Compound	Space group	System	Method	Remark	Result	experiment
ScSb2SeS3Br	Cm	-	r2SCAN meta-GGA	-	energy of formation -0.98 eV/atom	-
Rh3NiGa2	#164	+2.25% shear strain between [0001] and [11-20]	r2SCAN meta-GGA	without LO-TO splitting	top optical phonon 244 cm-1	-
HfTiNb8	Cmmm	-	rev-vdW-DF2	-	density of states within about 0.2 eV of the Fermi level 1.602 states/eV per atom	-
LaTi2CoIr	Cmcm	-	DFT (PBEsol)	-	volume 18.2 Å³/atom	-
ScNiPdIn	F-43m	-	r2SCAN meta-GGA	without LO-TO splitting	top optical phonon 226 cm-1	-
LaZnAuAg	R3m	-	r2SCAN meta-GGA	-	resistivity times mean free path, ρλ (in the basal plane) 9.566 10⁻¹⁶ Ω m²; resistivity times mean free path, ρλ (along c) 25.23 10⁻¹⁶ Ω m²	-
RhSc3S6	R-3	-	r2SCAN meta-GGA	doubtful	hole mass (harmonic mean over directions) 0.491 m_e	-
GaB2As3	#119	-	PET-OMAD-S (machine-learned potential)	-	mean lattice thermal conductivity at 300 K 57.77 W/(m K); lattice thermal conductivity across the c axis at 300 K 70.42 W/(m K); mean lattice thermal conductivity at 300 K with a single isotope of each element 60.27 W/(m K)	-
Ag2PbBr4	C2/m	-	HSE06 hybrid DFT	-	energy of formation -0.76 eV/atom	-
RbSbCl3F	#1	-	DFT (PBEsol)	-	lowest optical phonon at the zone centre (negative if imaginary) 39.39 cm⁻¹; mean electronic relative permittivity 2.987; long-wavelength refractive index (mean over directions) 1.728	-
Ba2CdWO6	#87	at 4 GPa	SevenNet-l3i5 (machine-learned potential)	without LO-TO splitting	top optical phonon 796 cm-1	Ba2CdWO6 (Fm-3m) at ambient pressure: highest zone-centre phonon 845 cm⁻¹ (powder, Raman)
Sn4Te2S3Se3	#156	-	BEEF-vdW	doubtful: it relaxed to a cell whose proportions differ from the given one's by over 8%	volume 29.6 Å³/atom	-